First-principles data

When La2Ni4ZnGe3 (space group #115) is calculated with PBEsol, the formation energy from the elements is -0.66 eV/atom.
When Ta2CrRu (space group #123) is calculated with HISS, the computed electronic band gap is 0.00 eV.
When TaWGe2Si2 (space group Cmmm) is calculated with PBEsol, the mean atomic volume is 14.6 Å³ per atom.
When LaCuAuGe2 (space group #119) is calculated with r2SCAN, the mean atomic volume is 19.5 Å³ per atom.
We ran rVV10 on InGaS3 (space group #36) and found that its mean atomic volume is 23.1 Å³ per atom.
When GaClBrI (space group #11) is calculated with HSE06+D3, the mean atomic volume is 40.3 Å³ per atom.
When Ti2VMoN2 (space group #44) is calculated with PBEsol, the compression modulus is 213 GPa.
When rubidium hydrosulfide (space group #11) is calculated with PBEsol, the mean atomic volume is 25.5 Å³ per atom.
When zinc-blende CdS (space group F-43m) (+2% uniaxial strain along [110]) is calculated with Stillinger-Weber (force field), the energy difference ΔE with respect to the unstrained lattice is 3.149 meV/atom and the σ (uniaxial, tension positive) is 2.016 GPa.
When RaAlInTe4 (space group #23) (-2.4% uniaxial deformation along [100]) is calculated with PBEsol (remark: without LO-TO splitting), the highest phonon wavenumber at q = 0 (without LO–TO splitting) is 304 cm⁻¹.
When LiZrPdAl (space group F-43m) is calculated with PET-MAD-S 1.6+D3(BJ) (machine-learned potential), the formation energy from the elements is -0.64 eV/atom.
When Sn2Ge5C (space group #35) ((100) biaxial strain, ε = +1.6%) is calculated with SOGGA, the mean atomic volume is 22.3 Å³ per atom.
We ran r2SCAN on NbAu5 (space group #65) (-1.6% uniaxial deformation along [001]) and found that its unit-cell parameter a is 4.391 Å, its b-axis lattice constant is 12.21 Å, its cell parameter along the c axis is 3.942 Å, its density ρ is 16.93 g/cm3, its nearest-neighbor distance averaged over all atoms is 2.806 Å and its shortest Au nearest-neighbour distance is 2.804 Å.
When KNa2PO3S (space group Cm) (-1% biaxial strain in the (001) plane) is calculated with PBEsol (remark: without LO-TO splitting), the highest phonon wavenumber at q = 0 (without LO–TO splitting) is 1030 cm⁻¹.
When Ag2Al2Se2TeS (space group P1) is calculated with MACE-MPA-0 (machine-learned potential), the compression modulus is 44 GPa.
When SnSi4 (space group C2/m) is calculated with r2SCAN, the min. optical phonon freq. at Γ (imag. as negative) is 69.33 cm⁻¹, the κl,avg (300 K) is 39.06 W/(m·K) and the mean phonon thermal conductivity κph at room temperature, excluding phonon-isotope scattering is 42.37 W/(m·K).
When tungsten triselenide (space group #57) is calculated with v2-sregTM, the computed electronic band gap is 0.00 eV.
When MoRh3Al2 (space group #123) is calculated with PBEsol, the formation energy from the elements is -0.76 eV/atom.
We ran HSE06 on ordered H2Mg0.5Cd0.5O2 (space group #1) (remark: doubtful: it includes the strain energy of another functional's geometry) and found that its alloy formation enthalpy from the Cm parent compounds H2CdO2 and H2MgO2 is 9.816 meV/atom.
Experimentally, WIr (Pmma) has a volume of 14.78 Å³/atom (diffraction). We ran PBEsol on WIr (space group #141) and found that its mean atomic volume is 14.8 Å³ per atom.
We ran BEEF-vdW on Ir2CoNi (space group #119) and found that its mean atomic volume is 12.7 Å³ per atom.
Experiment gives K3Ag3As2 (R-3m) a volume of 27.64 Å³/atom (diffraction). When K3Ag3As2 (space group #166) is calculated with r2SCAN+D4, the mean atomic volume is 27.2 Å³ per atom.
When Ba4PbTe5 (space group #139) is calculated with HSE06, the density ρ is 5.517 g/cm3, the nearest-neighbor distance averaged over all atoms is 3.412 Å, the unit-cell parameter a is 4.915 Å, the cell parameter along the c axis is 34.75 Å and the average distance from the Pb site to its 6 nearest neighbors is 3.432 Å.
We ran HSE06 on scandium digermanide (space group #63) and found that its mean atomic volume is 18.3 Å³ per atom.
We ran mBJ on ordered Hg0.5Cd0.5S0.5Se0.5 (space group #160) and found that its hole eff. mass (directional harmonic avg.) is 0.304 mₑ.
When K2TlAsF6 (space group #146) is calculated with DSH, the computed electronic band gap is 7.49 eV.
When ordered Rb2Se0.5Te0.5 (space group #166) ((11-20) biaxial strain, ε = -1.2%) is calculated with evGW0@r2SCAN, the computed lowest direct band-gap energy E_dir is 3.729 eV.
We ran MS-PBEl on Ta2Ti (space group #139) and found that its density of electronic states g(E) within roughly 0.2 eV on either side of the Fermi level is 1.782 states/eV per atom and its Fermi velocity averaged over the Fermi surface is 3.235 10⁵ m/s.
When HfPbO4 (space group #65) is calculated with PBEsol, the compression modulus is 177 GPa.
When RuPd2NiGe2 (space group #115) (+1% uniaxial deformation along [001]) is calculated with HSE06 (remark: without LO-TO splitting), the highest phonon wavenumber at q = 0 (without LO–TO splitting) is 281 cm⁻¹.
We ran r2SCAN on ordered Ta0.5Nb0.5Mo3 (space group #123) ((100) biaxial strain, ε = +2%) and found that its density of electronic states g(E) within roughly 0.2 eV on either side of the Fermi level is 0.487 states/eV per atom, its energy difference ΔE with respect to the unstrained lattice is 15.11 meV/atom and its average in-plane stress (tensile positive) is 7.279 GPa.
We ran mBEEF on In2Al2P3As (space group P-4m2) (+1.5% uniaxial strain along [110]) and found that its mean atomic volume is 23.7 Å³ per atom.